DFT results

TaNbC2 (R-3m), neutral H interstitial, 28-atom cell, from the pure elements
functional: DFT-PBEsol
formation energy: 1.64 eV

monoclinic Cs2LiGaHF5 (Cm)
functional: DFT-PBEsol
mean electronic relative permittivity: 2.416
long-wavelength refractive index (mean over directions): 1.554

hexagonal LuYIr6BC3 (P-6m2)
functional: SCAN
remark: doubtful: it includes the strain energy of another functional's geometry
formation energy: -0.12 eV per atom

rhombohedral Bi2SSe2 (R-3m), two-dimensional (2D) nanosheet, number of layers: 2
functional: DFT (LDA)
ionization potential: 5.86 eV

fcc Cu, neutral single vacancy, 27-atom supercell, referenced to the pure elements
functional: GFN1-xTB (tight binding)
formation energy: 0.17 eV
experiment: Cu (fcc, Fm-3m): vacancy formation energy 1.17 eV (differential dilatometry)

(11-20)-oriented anti-CdI2-type Ti2O surface, 8.9 Å thick film
functional: DFT-PBE
surface energy: 2.13 J/m²

zeta′-Au5Sn, tin-site indium, 1 in every 4 substituted
functional: DFT-PBE
remark: doubtful: it includes the strain energy of another functional's geometry
substitution energy: -0.15 eV

Si4GeC3 (P-43m), neutral C vacancy, 32-atom cell
functional: DFT-PBEsol
remark: doubtful
density of states within about 0.4 eV of the Fermi level: 0.051 states/eV per atom

rhombohedral Cd3HgZnTe5 (R3m)
functional: Stillinger-Weber (force field)
volume: 32.7 Å³ per atom

Sn4S5Se2Te (Cm)
functional: HSE03
theoretical widest gap near the Fermi level: 0.604 eV
theoretical gap between filled and empty levels: 0.604 eV

trigonal Si2CGe (P3m1), carbon-site boron (site 2 of 2), doped with 12.5% boron
functional: DFT (r2SCAN)
lattice constant a: 3.467 Å
lattice constant c: 11.80 Å
mean distance from the doped site to its 4 nearest neighbours: 2.055 Å
change in volume per atom: 0.494 %

(100)-oriented ε-HfH2 surface, 5.2 Å thick film
functional: PBE+SOC
surface energy: 1.84 J/m²

orthorhombic Sn3SiGe2 (Imm2)
functional: GFN1-xTB (tight binding)
shear modulus (Hill average): 20.35 GPa
Young's modulus (Hill average): 55.31 GPa
highest zone-centre vibration of the computed cell: 346.0 cm⁻¹
energy of mixing from SnGe and SnSi in the I-4m2 structure: -23.80 meV/atom
Poisson's ratio (Hill average): 0.359
Vickers hardness (empirical estimate): 3.073 GPa

(11-20)-oriented hexagonal TaP surface (P-6m2), 16.4 Å thick film
functional: DFT-PBEsol
surface energy: 2.87 J/m²

MgZn3O4 (Cm), (010) surface, 8.1 Å film
functional: HSE06@PBE
theoretical band gap: 3.48 eV
experiment: MgZn3O4 (alloy, P63mc): band gap 3.83 eV (film, optical absorption)

(11-20)-oriented rhombohedral AgCrS2 surface (R3m), 3.5 Å thick film
functional: DFT (r2SCAN)
remark: doubtful: it includes the strain energy of another functional's geometry
surface energy: 0.57 J/m²